First-principles data

r²SCAN+U predicts that NaCrF4 (Fdd2) has a V/N of 12.1 Å³/atom. When NaCrF4 (P21/c) is measured, the volume is 12.66 Å³/atom (diffraction). r²SCAN+rVV10 gives Ba2Cd3Al (Pma2) a magnetic moment per atom of 0.00 μB per atom. PBE gives KB5C (P4mm) a magnetic moment per atom of 0.00 μB per atom. r2SCAN gives KSrCuWO6 (F-43m) a crystal density of 6.58 g/cm³, an energy relative to the most stable decomposition products of 117 meV atom⁻¹ and a cohesive energy of the solid of 5.25 eV/atom. HSEsol predicts that ordered Na0.5Li0.5AlTe2 (I4) has a V/N of 27.9 Å³/atom. r2SCAN predicts that Cs2KLaF6 (Fm-3m) has a V/N of 22.9 Å³/atom. PBE gives anti-K2NiF4-type K4OBr2 a V/N of 32.7 Å³/atom. In the lab, K4OBr2 (I4/mmm) shows a volume of 31.25 Å³/atom (diffraction). r2SCAN predicts that Na2FeO4 (Cmcm) has a V/N of 13.4 Å³/atom. r2SCAN predicts that YCd4O(BO3)3 (Cm) has a crystal density of 5.67 g/cm³, an energy relative to the most stable decomposition products of 5 meV atom⁻¹ and a cohesive energy of the solid of 5.32 eV/atom. r2SCAN gives RbMn2AsTe (I4mm) a maximum atomic magnetic moment μ_max of 4.07 μB, a magnetization of 0.00 T and a min(E_non-FM) − EFM of -361 meV per magnetic atom. r2SCAN gives CaMn2O4 (Fddd) a ΔEf of -2.45 eV/atom. r2SCAN predicts that BaC6 (R-3m) has a shear modulus of elasticity of 94 GPa and a Young's modulus of 233 GPa. PBEsol predicts that CsMoCl6 (R-3m) has a crystal density of 3.18 g/cm³ and a density of states at the Fermi level of 0.99 per eV per atom. r2SCAN predicts that SrSeO4 (Cmcm) has a ΔEf of -1.84 eV/atom. Experiment gives SrSeO4 (P21/c) a formation enthalpy of -1143 kJ/mol (298 K). PBE predicts that V6GaP (Pm-3) has a ΔEf of -0.40 eV/atom. HSE06 gives LiPbCuO4 (Imma) a calculated E_gap of 1.63 eV. r2SCAN gives Zr3Nb2GaAl3 (P-3m1) (remark: the magnetic order is undecided) a maximum atomic magnetic moment μ_max of 0.23 μB, a magnetization of 0.05 T, a magnitude of the spin polarisation of the Fermi-level density of states of 8 % and a min(E_non-FM) − EFM of 1 meV per magnetic atom. r²SCAN+rVV10 predicts that NdPt2B2C (I4/mmm) has a crystal density of 11.95 g/cm³, an energy relative to the most stable decomposition products of 10 meV atom⁻¹ and a density of states at the Fermi level of 0.35 per eV per atom. r2SCAN gives KLiBeF4 (P6_3) a crystal density of 2.32 g/cm³, an energy relative to the most stable decomposition products of -1 meV atom⁻¹ and a cohesive energy of the solid of 4.72 eV/atom. r²SCAN+rVV10 gives RaSr2Bi2 (C2/c) a V/N of 48.7 Å³/atom. HSE06 gives ordered K0.5Na0.5BF4 (R32) a magnetic moment per atom of 0.00 μB per atom. r²SCAN+U, with Eu²⁺ and U = 5 eV predicts that Na2EuSiO4 (I-42m) has a r2SCAN+U band gap including 4f electrons of 2.95 eV. PBE predicts that MgAl2Se4 (R-3m) has a crystal density of 3.52 g/cm³ and a cohesive energy of the solid of 3.66 eV/atom. PBE predicts that ZrOsGa (P-62m) has a bulk modulus K of 170 GPa.